Simulation summary

Task: estimate the SevenNet-0 (machine-learned potential) result for zinc-blende aluminum arsenide (ε_[001] = +3%, uniaxial).
Answer: volume per atom 24 Å3/atom
Experimentally, unstrained AlAs (F-43m) has a volume of 22.67 Å³/atom (diffraction).

Task: estimate the revPBE+D3 result for Zn3HgSe4 (P-43m).
Answer: volume per atom 24 Å3/atom

Q: What does DFT (PBEsol) give for CuAl (P63/mmc)?
A: The volume per atom is 13 Å3/atom.
In experiments on CuAl (C2/m), the volume is 14.03 Å³/atom (diffraction).

Task: estimate the DFT-LDA result for AlB2N2P (P3m1).
Answer: volume per atom 9 Å3/atom

Q: What does MACE-MPA-0 (machine-learned potential) give for MoCu (P4/mmm)?
A: The volume per atom is 14 Å3/atom.

Q: What does PET-OMat-S (machine-learned potential) give for AgCuAl2 (Fm-3m)?
A: The volume per atom is 15 Å3/atom.

Task: estimate the DFT (PBEsol) result for B3 zinc oxide (ε_[110] = -1.2%, uniaxial).
Answer: volume per atom 12 Å3/atom
Experimentally, unstrained ZnO (P63mc) has a volume of 11.90 Å³/atom (293 K, diffraction).

Q: What does PET-OMAD-S (machine-learned potential) give for SnGeO4 (I4_1/a)?
A: The volume per atom is 10 Å3/atom.